Simulation summary

Crystal  Symmetry  Case  measured  Theory  Remark  Result
Ga3Al3P4As2  Pmm2  -  -  DFT (r2SCAN)  -  directionally averaged hole effective mass (harmonic mean) 0.275 m₀
TlCuTiN2  P-4m2  -  -  DFT (LDA)  -  ΔHf -0.45 eV/atom
KBa2PCl2  P-6m2  -  -  PET-OMat-S (machine-learned potential)  -  volume per atom 35.6 Å³ per atom
SrPbO3 (strontium metaplumbate)  Pm-3m  -  SrPbO3 (Pnma): volume 14.54 Å³/atom (diffraction)  AM05  -  volume per atom 15.5 Å³ per atom
HfTaGe2  P4/mmm  -  -  MACE-MPA-0 (machine-learned potential)  -  volume per atom 18.7 Å³ per atom
Nb2C (niobium hemicarbide)  P-3m1  -  -  LAK  -  DOS near EF (about ±0.2 eV) 0.283 states/eV per atom; average vF 3.746 10⁵ m/s
TaCrN2  P4/mmm  +1.5% biaxial strain in the (001) plane  -  hybrid DFT (HSE06)  -  calculated bandgap 0.00 eV
GaAl2AsSb2  Imm2  P = 4.5 GPa  -  DFT (PBEsol)  -  frequency of the lowest Γ-point optical mode (negative values denote imaginary frequencies) 50.81 cm-1
ordered TiGa0.5Al0.5  P4/mmm  +2.25% (001) biaxial strain, out-of-plane dimension fixed  -  DFT (PBEsol)  -  calculated bandgap 0.00 eV
Sr2TiSnO6  P4/mmm  -  -  DFT (PBE)  -  effective mass of electrons 0.66 m₀
InGaS3  P63/mmc  -  -  PET-MAD-S 1.6 (machine-learned potential)  -  volume per atom 21.2 Å³ per atom
AuZnP3  C2/m  under uniaxial strain of +1.5% in the [100] direction  -  DFT (PBEsol)  -  lattice parameter a 6.054 Å; cell length b 14.72 Å; unit-cell parameter c 4.612 Å; calculated density 6.536 g/cm³; mean nearest-neighbour distance 2.287 Å; shortest center-to-vertex distance in the Au coordination polyhedron 2.329 Å
B3P2As  Cm  -  -  GFN1-xTB (tight binding)  -  volume per atom 12.3 Å³ per atom
GeSb2Te4 (GST-124)  -  two-dimensional crystal, uniaxial strain of -0.5% in the sheet plane, transverse to the shortest primitive vector  -  rSCAN  doubtful  CBM depth below vacuum 4.22 eV
MgGeN2 (magnesium germanium nitride)  R3m  biaxial ε∥ = -1%, (0001) plane  MgGeN2 (Pna21): band gap 4.28 eV (film, optical transmittance)  LAK  -  calculated bandgap 0.93 eV
Sb2In2Se3Te3  Pm  -  -  PBE+D3(BJ)  -  DOS near EF (about ±0.4 eV) 0.222 states/eV per atom
AlIn2N3  P-3m1  -  -  DFT (PBE)  -  c33 395.4 GPa; c44 100.8 GPa; polycrystalline Poisson's ratio ν (Hill average) 0.260; aggregate compressional wave velocity VP 6.710 km s⁻¹; vt (polycrystal) 3.820 km s⁻¹; Debye temperature derived from elastic moduli 560.2 K
ordered Ga0.5Al0.5P  P3m1  under uniaxial strain of -1.5% in the [0001] direction  -  DFT (LDA)  -  frequency of the lowest Γ-point optical mode (negative values denote imaginary frequencies) 82.94 cm-1; ε∞ (isotropic average) 9.439
K2Cd2PSb  P3m1  -  -  PW91  -  calculated bandgap 0.00 eV
Mn2FePtNi4  Pmm2  biaxial ε∥ = -3%, (010) plane  -  DFT (PBEsol)  -  volume per atom 11.2 Å³ per atom
SrTi3O6  P4/mmm  -  -  DFT (PBEsol)  -  DOS(EF) 0.451 states/eV per atom; spin polarization near the Fermi level 74.69 %; largest on-site spin moment 1.416 μB
YGaAl2O6  Cm  -  -  MACE-MPA-0 (machine-learned potential)  -  Voigt–Reuss–Hill shear modulus 32.39 GPa; Young's modulus (Voigt–Reuss–Hill average) 90.36 GPa; polycrystalline Poisson's ratio ν (Hill average) 0.395; aggregate compressional wave velocity VP 6.504 km s⁻¹; vt (polycrystal) 2.709 km s⁻¹; Debye temperature derived from elastic moduli 402.9 K
HgBi2  P6/mmm  -  -  DFT (LDA)  -  K0 56 GPa
TiTaSi2  Pmmm  -  -  DFT (LDA)  -  DOS near EF (about ±0.2 eV) 0.534 states/eV per atom; average vF 5.303 10⁵ m/s; Voigt–Reuss–Hill shear modulus 75.90 GPa; Young's modulus (Voigt–Reuss–Hill average) 198.4 GPa; polycrystalline Poisson's ratio ν (Hill average) 0.307; aggregate compressional wave velocity VP 5.791 km s⁻¹